{"formula": "MoP", "sg": "P-6m2", "case": "at 2 GPa", "xc": "r2SCAN meta-GGA", "intrinsic resistivity at 300 K [micro-ohm cm]": 11}
{"formula": "Rb", "sg": "Im-3m", "case": "+1.6% biaxial strain in the (001) plane", "xc": "SevenNet-0 (machine-learned potential)", "remark": "doubtful: the cell may not be fully relaxed", "strain energy per atom [meV/atom]": 0.000, "mean in-plane stress (negative in compression) [GPa]": 0.000}
{"formula": "Si2CSn", "sg": "Fmm2", "case": "+2% uniaxial strain along [001]", "xc": "r2SCAN meta-GGA", "cell length a [Å]": 3.665, "lattice parameter b [Å]": 8.899, "lattice parameter c [Å]": 9.251, "theoretical density [g/cm3]": 4.114, "⟨dNN⟩ [Å]": 2.000, "distance from carbon to the closest atom in its first coordination shell [Å]": 1.922}
{"formula": "ordered CdS0.5Te0.5", "sg": "P-4m2", "case": "+1.5% biaxial strain in the (001) plane", "xc": "DFT (PBE)", "calculated band gap Eg [eV]": 0.4}
{"formula": "ordered Mg0.5Zn0.5O", "sg": "P-4m2", "xc": "DFT (PBE)", "reciprocal of the direction-averaged inverse hole effective mass [m_e]": 0.807}
{"formula": "AlNi", "sg": "R-3m", "experiment": "AlNi (Pm-3m): bulk modulus = 158 GPa", "xc": "PET-OMAD-S (machine-learned potential)", "bulk elastic modulus [GPa]": 137}
{"formula": "Cr3Si-type Mo3Al", "xc": "DFT (PBEsol)", "density of states within about 0.2 eV of the Fermi energy [states/eV per atom]": 0.424}
{"formula": "geikielite (MgTiO3)", "sg": "R-3", "case": "on the lattice of MgGeO3", "xc": "DFT (PBEsol)", "remark": "doubtful", "electron band mass [m_e]": 3.28}
{"formula": "hexagonal HfB2", "case": "at 10 GPa", "experiment": "HfB2 (P6/mmm) at ambient pressure: volume = 9.90 Å³/atom (diffraction)", "xc": "DFT (PBEsol)", "average volume per atom [Å³/atom]": 9}
{"formula": "B6O", "sg": "R-3m", "case": "-2% biaxial strain in the (0001) plane", "experiment": "unstrained B6O (B4C type, R-3m): density = 2.65 g/cm³ (powder, calculated from cell for B12O2, X-ray density); unstrained B6O (R-3m): a = 5.367, c = 12.325 Å", "xc": "DFT (PBEsol)", "cell length a [Å]": 5.263, "lattice parameter c [Å]": 12.32, "theoretical density [g/cm3]": 2.725, "⟨dNN⟩ [Å]": 1.555, "distance from oxygen to the closest atom in its first coordination shell [Å]": 1.460, "maximum first-shell O–neighbour separation r_max [Å]": 1.460}
{"formula": "scheelite-type NaO4I", "experiment": "formation enthalpy = -429.3 kJ/mol (298.15 K)", "xc": "DFT (PBE)", "remark": "doubtful: it includes the strain energy of another functional's geometry", "formation energy per atom [eV/atom]": -0.5}
{"formula": "InBPSb", "sg": "R3m", "case": "+3% biaxial strain in the (0001) plane", "xc": "optB88-vdW", "average volume per atom [Å³/atom]": 24}
{"formula": "CaRh2P2", "sg": "I4/mmm", "case": "on the lattice of KRh2P2", "xc": "DFT-LDA", "density of states within about 0.2 eV of the Fermi energy [states/eV per atom]": 0.501}
{"formula": "NaZnAs", "sg": "P4/nmm", "xc": "WC", "calculated band gap Eg [eV]": 0.4}
{"formula": "RbAg3Cl4", "sg": "Pm-3m", "xc": "PET-OMAD-S (machine-learned potential)", "remark": "doubtful: the cell and its end members may not have kept one structure", "alloy formation enthalpy from the Fm-3m parent compounds RbCl and AgCl [meV/atom]": 139.8}
{"formula": "AgCu2Sn", "sg": "P-6m2", "xc": "PET-OMat-S (machine-learned potential)", "wavenumber of the lowest-lying optical phonon at the Brillouin zone centre (negative if imaginary) [1/cm]": 96.56}